Calculated properties

[vdW-DF2] Co₄Fe₃Pd₄Pt in No. 25, -2.25% biaxial strain in the (010) plane: density of states within about 0.4 eV of the Fermi energy = 0.793 states/eV per atom, spin polarization around the Fermi energy = -59.88 %, largest local magnetic moment (spin contribution) = 2.921 μ_B
[DFT (PBEsol)] MnO₆SnTi₂ in No. 146, +1.5% biaxial strain in the (0001) plane: magnetization M = 0.50 μB/atom
[revPBE] CoFe₂Si in No. 123: magnetization M = 1.26 μB/atom; vs measured: CoFe2Si (F-43m): saturation moment per atom 1.22 μB (polycrystal, 5 K, SQUID magnetometry at 5 T)
[MACE-MPA-0 (machine-learned potential)] LaNi2Zn in P63/mmc, +1.5% biaxial strain in the (10-10) plane: energy relative to the unstrained structure = 2.939 meV atom⁻¹, mean in-plane stress (negative in compression) = 1.844 GPa
[DFT (PBEsol)] Al₂GaN₃ in No. 156, on the lattice of InAl2N3: lowest q = 0 optical phonon frequency ν_opt (minus sign if imaginary) = 149.0 cm⁻¹, mean clamped-ion dielectric constant = 5.397, directionally averaged long-wavelength refractive index = 2.323, birefringence (ne − no) = 0.011; vs measured: Al2GaN3 (alloy, P63mc): refractive index 2.174 (film, in the basal plane, prism coupling at 632.8 nm)
[DFT (LDA)] Al₅As₂PSb₂ in No. 160: lowest q = 0 optical phonon frequency ν_opt (minus sign if imaginary) = 40.32 cm⁻¹
[DFT (PBE)] SnZr₃ in No. 225, on the lattice of Ti3Sn: density of states within about 0.2 eV of the Fermi energy = 1.066 states/eV per atom, average band velocity magnitude at EF = 3.153 10⁵ m/s
[PET-OMat-S (machine-learned potential)] AgCl₆Cs₂Sb double perovskite in No. 225, -1.5% biaxial strain in the (001) plane: energy relative to the unstrained structure = 1.416 meV atom⁻¹, mean in-plane stress (negative in compression) = -0.524 GPa
[PBEsol0] CdMnTe₂ in No. 160, at 1.5 GPa: calculated electronic band gap = 2.18 eV; vs measured: CdMnTe2 (alloy, F-43m) at ambient pressure: band gap 2.1 eV (293 K, optical absorption edge)
[PBEsol+D3(BJ)] SnS2, sheet, +3% biaxial strain in its plane: electron effective mass m* = 0.37 m0
[MACE-MPA-0 (machine-learned potential)] 1T-PtSSe, P3m1 order with 50% unlike pairs (remark: doubtful: it includes the strain energy of another functional's geometry): relative energy taking the P3m1 atomic ordering with 25% unlike-species pairs as zero = -12.69 meV atom⁻¹
[DFT (r2SCAN)] AlRu₂Ta in No. 123: cell length a = 3.102 Å, unit-cell parameter c = 6.064 Å, calculated density = 11.67 g/cm³, mean nearest-neighbour distance = 2.659 Å, shortest bond length from Ta to its first coordination sphere = 2.681 Å, d_max from Ta to its first coordination shell = 2.681 Å
[HSE06@PBE] C₂K₂Pt in No. 164: calculated lowest direct band-gap energy E_dir = 1.729 eV
[DFT (PBEsol)] Sn5Se4Te in C2/m, on the lattice of Pb5Se4Te: mean nearest-neighbour distance = 3.016 Å, ⟨d⟩ from the Sn site to its 6 NNs = 3.082 Å
[DFT (PBEsol)] NbS₂Se₂W, two-dimensional (2D) nanosheet (remark: doubtful): work function φ = 5.39 eV
[DFT (PBE)] α-C₂SiTi₃, -0.8% biaxial strain in the (0001) plane: cell length a = 3.050 Å, unit-cell parameter c = 17.82 Å, calculated density = 4.529 g/cm³, mean nearest-neighbour distance = 2.204 Å, shortest bond length from Si to its first coordination sphere = 2.702 Å, d_max from Si to its first coordination shell = 2.702 Å; vs measured: unstrained C2SiTi3 (P63/mmc): density 4.51 g/cm³; unstrained C2SiTi3 (hexagonal, P63/mmc): a = 3.062 Å
[rev-vdW-DF2] AlN, sheet, +0.8% biaxial strain in its plane: EA = 2.78 eV
[DFT (PBEsol)] AlN₄Sc₂Y in No. 123: calculated density = 4.721 g/cm³, mean nearest-neighbour distance = 2.093 Å, cell length a = 3.230 Å, unit-cell parameter c = 8.827 Å, ⟨d⟩ from the Y site to its 6 NNs = 2.327 Å
[DFT (r2SCAN)] HfTaNb2N4 in P-6m2, P-6m2 order with 40% unlike pairs: calculated electronic band gap = 0.00 eV
[DFT (LDA)] hcp Co: volume = 10.0 A^3/atom; vs measured: volume 11.08 Å³/atom (diffraction)
[rev-vdW-DF2] GeZrO3 in I4/m, at 1 GPa: cell length a = 12.55 Å, unit-cell parameter c = 3.883 Å, calculated density = 4.600 g/cm³, mean nearest-neighbour distance = 1.930 Å, shortest bond length from Zr to its first coordination sphere = 1.943 Å, d_max from Zr to its first coordination shell = 2.053 Å
[SevenNet-0 (machine-learned potential)] delta-WN in P-6m2, +1.6% uniaxial strain along [1-100], other dimensions held (remark: without LO-TO splitting): top zone-centre optical mode = 298 cm⁻¹
[MACE-MPA-0 (machine-learned potential)] L12 Pt₃Ti: volume = 15.3 A^3/atom; vs measured: volume 14.80 Å³/atom (diffraction)
[DFT (PBEsol)] AuLi₂Sn in No. 216, +2.4% biaxial strain in the (111) plane: volume = 17.3 A^3/atom; vs measured: unstrained AuLi2Sn (F-43m): volume 16.68 Å³/atom (diffraction)
[DFT (PBE)] Fe₃Ga in No. 221, on the lattice of Fe3Si: density of states within about 0.2 eV of the Fermi energy = 0.541 states/eV per atom, average band velocity magnitude at EF = 2.758 10⁵ m/s, spin polarization around the Fermi energy = 0.12 %, largest local magnetic moment (spin contribution) = 2.285 μ_B; vs measured: unstrained Fe3Ga (Fm-3m): ordered moment 1.5 μB (for Fe, 298 K, site A)
[LAK] AlN₂Y in No. 141: electron effective mass m* = 0.38 m0
[r2SCAN+D3(BJ)-ATM] NbO₈Sc₂Ta in No. 82, -2% biaxial strain in the (001) plane: harmonic mean of the directional hole effective masses = 1.680 m0
[PBE+D3] ordered In₀.₅Al₀.₅N in No. 156, +2% biaxial strain in the (10-10) plane: energy relative to the unstrained structure = 9.493 meV atom⁻¹, mean in-plane stress (negative in compression) = 5.943 GPa
[DFT (PBE)] Nd2Mn6Rh6P7 in P-1: cell length a = 3.736 Å, lattice parameter b = 9.565 Å, unit-cell parameter c = 9.575 Å
[DFT (PBE)] Cr3Si-type PtV₃: calculated density = 10.38 g/cm³, mean nearest-neighbour distance = 2.476 Å, cell length a = 4.811 Å, ⟨d⟩ from the V site to its 14 NNs = 2.795 Å; vs measured: a = 4.808 Å (cubic)
[MACE-MPA-0 (machine-learned potential)] CaO₄Zn₃ in No. 38 (remark: without LO-TO splitting): top zone-centre optical mode = 544 cm⁻¹
[PET-OMat-S (machine-learned potential)] CoLaO₃ in No. 167: volume = 11.5 A^3/atom; vs measured: CoLaO3 (Pm-3m): volume 11.15 Å³/atom (diffraction)